Calculated properties

crystal, symmetry, system, method, remark, cell volume per atom [Å^3/atom], experiment
NbTa3As3P, #5, +1.6% isotropic strain within the (001) plane, DFT-PBE, -, 17.7, -
Zn3Mg4O7, #166, "14% unlike-species pairs, R-3m ordering", DFT-PBEsol, -, 9.5, -
rock-salt TlBr, Fm-3m, +2.4% uniaxial strain along [001], DFT-PBE, -, 39.4, unstrained TlBr (Pm-3m): volume 31.52 Å³/atom (diffraction)
ZnNi2La, #194, +3% isotropic strain within the (10-10) plane, MACE-MPA-0 (machine-learned potential), -, 17.1, -
ZnCdMg2O4, #6, +2% isotropic strain within the (001) plane, SevenNet-l3i5 (machine-learned potential), -, 13.7, -
L12 scandium trialuminide, #221, 8 GPa, PET-MAD-S 1.6 (machine-learned potential), -, 15.9, -
Mo3Nb3C2N4, #164, -, DFT-PBEsol, -, 10.5, -
Sn2LaKO6, #225, -, DFT-PBE, doubtful, 13.8, -
CrPbBO4, #62, -, PBE+U, -, 12.9, volume 12.00 Å³/atom (diffraction)
V2Ti4ZrN7, #160, -1% isotropic strain within the (0001) plane, PET-OMat-S (machine-learned potential), -, 9.6, -
cubic CsPbBr3, Pm-3m, -, DFT-PBEsol, -, 40.7, volume 40.45 Å³/atom (diffraction)
moissanite-6H (carborundum), -, relaxed from P63mc polymorph 2, SevenNet-0+D3(BJ) (machine-learned potential), -, 10.3, "volume 10.36 Å³/atom (6-layer polytype, diffraction)"
Mo2SSe2Te, #156, -, PBE+D3(BJ), -, 20.1, -
half-Heusler SnInLi, -, -, DFT-PBEsol, -, 25.3, volume 24.80 Å³/atom (diffraction)
Fe8Co7Ni, P4/mmm, -1% biaxial strain in the (001) plane, MEAM (force field), -, 11.6, -
Al3Ga2N4As, #44, -, MS2, -, 12.6, -
ordered ZnS0.5Se0.5, #160, 3 GPa, DFT-PBE, -, 20.9, -
ZrSiO4, Imm2, -, rigid-ion Morse (force field), -, 25.1, ZrSiO4 (I41/amd): volume 10.86 Å³/atom (diffraction)
MgZnO2, C2/m, -, rigid-ion Morse (force field), -, 9.3, -
PbRb2O3, #63, -, DFT-PBE, -, 21.7, PbRb2O3 (Cmc21): volume 20.34 Å³/atom (diffraction)
C15 HfV2, Fd-3m, -, SevenNet-l3i5 (machine-learned potential), -, 16.3, volume 16.54 Å³/atom (diffraction)
Zr3NbO8, #166, 2.5 GPa, DFT-PBEsol, -, 10.6, -
ordered AlAs0.5P0.5, #216, -, DFT-PBEsol, -, 21.7, -
Al4NiCoRu2, #166, -, revTPSS, -, 12.4, -
K2NaGaAs2, Ibam, -1% biaxial strain in the (001) plane, DFT-PBEsol, -, 26.6, unstrained K2NaGaAs2 (Ibam): volume 27.31 Å³/atom (diffraction)
Pb2RbI5, #140, +0.75% isotropic strain within the (110) plane, PET-MAD-S 1.6 (machine-learned potential), -, 41.0, -
Cu2AlCo, #99, -, MACE-MPA-0 (machine-learned potential), -, 11.9, -
GaInLa, #187, +1.5% isotropic strain within the (10-10) plane, DFT-PBEsol, -, 26.3, -
Al6TiTa, #187, -, DFT-PBEsol, -, 15.7, -
Fe2Sr3O5Br2, #139, +0.5% isotropic strain within the (001) plane, PBE+D3(BJ), not the ground state, 16.4, unstrained Fe2Sr3O5Br2 (I4/mmm): volume 16.56 Å³/atom (diffraction)
ScB3N4, #44, -, PBE+D3(BJ), -, 10.4, -
Zn5MgO6, #8, -1% uniaxial deformation along [100], DFT-PBEsol, -, 11.8, -